Formula & Space group & Case & Method & Result & experimental value \\
\hline
wakefieldite (YVO$_{4}$) & - & - & DFT (r2SCAN) & maximum zone-center phonon frequency without the nonanalytic correction 914 1/cm; dominant Raman peak position (700–1400 cm⁻¹ window) 914 1/cm; absolute Raman efficiency of the dominant line in the 700–1400 cm⁻¹ window 329.6 10⁻⁹ per cm and steradian; area of the dominant Raman band in the 700–1400 cm⁻¹ window normalised to the whole-spectrum area 31 %; total Raman scattering efficiency in the 700–1400 cm⁻¹ range (excluding LO modes) 534.8 10⁻⁹ per cm and steradian & highest zone-centre phonon = 892 cm⁻¹ (Raman scattering) \\
hexagonal In$_{4}$RhNiTm$_{3}$ & No. 174 & - & r2SCAN+rVV10 & shear modulus μ 43 GPa; modulus of elasticity 112 GPa & - \\
Zr3Si2 & P4/mbm & - & DFT (r2SCAN) & TDDFT absorption depth at 30.4 nm 9.0 nm; TDDFT absorption depth at 58.4 nm 77.7 nm; TDDFT reflectance at 30.4 nm 2.86 %; TDDFT reflectance at 58.4 nm 4.8 % & - \\
Cu$_{2}$Al$_{2}$SeS$_{3}$ & C2 & - & Boltzmann equation in r2SCAN & fraction of the phonon thermal conductivity carried by interband tunneling at room temperature (r2SCAN BTE) 1.91 %; lattice thermal conductivity anisotropy ratio κ$_{max}$/κ$_{min}$ at room temperature (BTE, r2SCAN) 1.10; minimum over directions of the lattice thermal conductivity κ$_{l}$ at room temperature from r2SCAN Boltzmann transport 5.76 W/m-K; r2SCAN Boltzmann-equation mean phonon linewidth relative to frequency at room temperature 2.47 %; average κ$_{L}$ (r2SCAN, 300 K) 6.08 W/m-K & - \\
HfV$_{2}$O$_{6}$ & C2/m & - & HSE06, on the structure from r2SCAN+U & ε$_{∞}$ (HSE06) 4.09 & - \\
Zn$_{3}$In$_{2}$Se$_{6}$ & R3 & - & AMSET without the carriers' screening of phonons (r2SCAN's bands fitted to HSE06's, with spin-orbit coupling) & p-type carrier mobility at 900 K computed with AMSET 4 cm2/V·s; p-type PF_max (AMSET, 900 K) 6.1 μW/(cm K²); AMSET-predicted Seebeck coefficient α at n$_{h}$ = 10¹⁹ cm⁻³ and T = 900 K 474 μV K⁻¹; p-type zT_max at 900 K for an assumed κ$_{lat}$ 0.44; AMSET hole mobility along the second-best axis at 900 K 3 cm2/V·s; intrinsic hole–polar-phonon scattering rate at 900 K 342.3 per ps & - \\
Zn$_{2}$Sn$_{2}$SbP$_{3}$ & C2 & - & G0W0@r2SCAN & electron energy at the onset of rapid impact ionization from G0W0 4.82 eV; calculated E$_{g}$ (G0W0, as used in the ionization rates) 1.07 eV; onset energy of fast impact ionization for holes (G0W0) 4.1 eV; G0W0 quasiparticle lifetime of electrons 15 eV above the conduction band minimum 0.49 fs & - \\
WFeSi & F$\bar{4}$3m & - & DFT (r2SCAN) & formation energy -0.16 eV per atom & - \\
Ba$_{3}$ZrRu$_{2}$O$_{9}$(10$\bar{1}$0) surface & P6$_{3}$/mmc & - & DFT (r2SCAN) & electron work function 3.49 eV & - \\
wurtzite ZnS & - & - & DFT (r2SCAN) & shear modulus μ 35 GPa; modulus of elasticity 92 GPa & shear modulus = 33.3 GPa (single crystal), Young's modulus = 87.3 GPa (single crystal) \\
Ti$_{3}$TaCo$_{8}$ & R3m & - & DFT (r2SCAN) & formation energy -0.18 eV per atom & - \\
Cd(OH)Cl & P-3m1 & - & DFT (r2SCAN) & electronic part of the relative permittivity at the r²SCAN level 3.31 & - \\
Sc6AsS5 & C2/m & - & DFT (r2SCAN) & r2SCAN electron-phonon resistivity at room temperature in the lowest-resistivity direction, including any SOC correction 29.75 micro-ohm cm & - \\
AgCrSnSe2S2 & Imm2 & (110) surface & DFT (r2SCAN) & valence band maximum below the vacuum level 5.42 eV & - \\
HfNb3C4 & R-3m & - & r2SCAN, harmonic & lowest optical phonon frequency ω$_{opt}$(Γ) in r2SCAN (< 0 if imaginary) 115 1/cm; highest q = 0 phonon frequency from the analytic part of the r2SCAN dynamical matrix 683 1/cm; r2SCAN minimum phonon frequency ω$_{min}$ over cell-doubling modes (< 0 if imaginary) 70 1/cm; r2SCAN imaginary soft-mode frequency (most negative value, 0 if none) 0 1/cm; highest lattice vibrational frequency from the r2SCAN meta-GGA 683 1/cm; average phonon frequency ⟨ω⟩ calculated with r2SCAN 374 1/cm & - \\
Pd2BiTe & P-6m2 & - & DFT (r2SCAN) & net spin moment 0.00 μB per atom & - \\